Simulation summary

PET-MAD-S 1.6+D3(BJ) (machine-learned potential) predicts that ordered HgS0.5Te0.5 (space group P3m1, no. 156) (remark: without LO-TO splitting) has a highest zone-center phonon frequency of 243 cm⁻¹. LDA gives Sn4SSeTe2 (space group C2/m, no. 12) a mean distance from the Sn site to its 6 nearest neighbours of 3.012 Å. MACE-MPA-0 (machine-learned potential) predicts that Ga2AlAs3 (space group Cm, no. 8) (-0.5% uniaxial strain along [100]) has a volume of 23.5 Å³ per atom. GFN1-xTB (tight binding) predicts that W3MoSe7Te (space group Cm, no. 8) (+1.12% shear strain between [001] and [010]) has a hole mass (harmonic mean over directions) of 1.014 m_e, an energy relative to the unstrained cell of 0.556 meV/atom and a shear stress of 0.836 GPa. Experiment gives CdTe (F-43m) a shear modulus of 13.9 GPa (polycrystal) and a Young's modulus of 38.4 GPa. PET-OMat-S (machine-learned potential) gives wurtzite CdTe a shear modulus (Hill average) of 12.80 GPa, a Young's modulus (Hill average) of 33.93 GPa, an elastic constant C11 of 50.99 GPa, an elastic constant C12 of 26.73 GPa, an elastic constant C13 of 19.30 GPa and an elastic constant C33 of 57.93 GPa. PBE gives Bi2OSCl2 (space group P-4m2) a computed smallest direct gap of 1.587 eV. PW91 gives BaZrTe3 (space group P6_3/mmc, no. 194) a density of states within about 0.2 eV of the Fermi level of 0.410 states/eV per atom. PBEsol gives CuSiO3 (space group R32, no. 155) a formation energy of -1.76 eV per atom. PBEsol predicts that GdAgOSe (space group I4_1md, no. 109) has a lattice constant a of 5.330 Å, a lattice constant c of 10.69 Å, a density of 7.878 g/cm³ and a mean distance to the nearest neighbour of 2.346 Å. WC predicts that TiNiSi2 (space group P4/mmm, no. 123) has a density of states within about 0.2 eV of the Fermi level of 0.475 states/eV per atom and a mean Fermi velocity of 4.324 10⁵ m/s. LDA gives Mg2GeSiN4 (space group Pc, no. 7) a computed smallest direct gap of 3.518 eV. PBE gives InAlNSb (space group P3m1, no. 156) (+2% uniaxial strain along [0001], other dimensions held) a mean distance to the nearest neighbour of 2.186 Å, a shortest distance from N to its first shell of neighbours of 1.881 Å and a longest distance from N to its first shell of neighbours of 1.881 Å. PBEsol gives ZrW3TiC5 (space group R3m, no. 160) (at 6 GPa) a change in volume of -1.741 %. GLLB-SC gives KNaH2Te2 (space group Pm) (+3.6% uniaxial strain along [010], other dimensions held) a computed smallest direct gap of 4.474 eV. In the lab, NiSi (Pnma) shows a volume of 12.09 Å³/atom (diffraction). PBEsol gives NiSi (space group P6_3/mmc, no. 194) (started as wurtzite) a volume of 15.0 Å³ per atom. PBEsol predicts that CaIn2 (space group Fd-3m, no. 227) has a lowest optical phonon at the zone centre (negative if imaginary) of 30.90 cm⁻¹. Experimentally, KI (Fm-3m) has a band gap of 6.3 eV (direct). HSE06@PBE predicts that KI (space group Pm-3m) has a computed smallest direct gap of 4.597 eV. When unstrained GaAs (F-43m) is measured, the highest zone-centre phonon is 267.5 cm⁻¹ (zone-centre TO phonon). PBEsol gives ZB GaAs (+1.5% biaxial strain in the (001) plane) (remark: without LO-TO splitting) a highest zone-center phonon frequency of 258 cm⁻¹. PBEsol gives AlBN2 (space group P3m1, no. 156) (remark: without LO-TO splitting) a highest zone-center phonon frequency of 1019 cm⁻¹. revPBE gives Fe2Co3Ni3 (space group P-4m2, no. 115) a density of states within about 0.2 eV of the Fermi level of 0.700 states/eV per atom, a spin polarisation near the Fermi level of -56.83 % and a largest spin moment on one atom of 2.871 μB. r2SCAN gives Pb2HfZrO6 (space group I4mm, no. 107) (-1% biaxial strain in the (110) plane) a strain normal to the (110) plane of 0.655 %. PBEsol gives Ba3Si2 (space group P43212) a hole mass (harmonic mean over directions) of 0.976 m_e, a shear modulus (Hill average) of 17.70 GPa, a Young's modulus (Hill average) of 45.18 GPa, an elastic constant C11 of 53.29 GPa and an elastic constant C12 of 19.25 GPa. In experiments on Ag3Sn (Pmmn), a = 4.78, b = 5.968, c = 5.184 Å (diffraction, on the paper's own axes). In experiments on unstrained Ag3Sn (Pmmn), the density is 9.83 g/cm³ (aged filings). PBEsol predicts that orthorhombic Ag3Sn (+2.4% biaxial strain in the (001) plane) has a lattice constant a of 4.883 Å, a lattice constant b of 6.062 Å, a lattice constant c of 5.009 Å, a density of 9.907 g/cm³, a mean distance to the nearest neighbour of 2.894 Å and a shortest distance from Sn to its first shell of neighbours of 2.904 Å. PBE predicts that InGaNAs (space group R3m, no. 160) (-3% biaxial strain in the (0001) plane, other dimensions held) has a density of states within about 0.2 eV of the Fermi level of 0.112 states/eV per atom, an energy relative to the unstrained cell of 23.64 meV/atom and a mean in-plane stress, positive in tension of -6.761 GPa.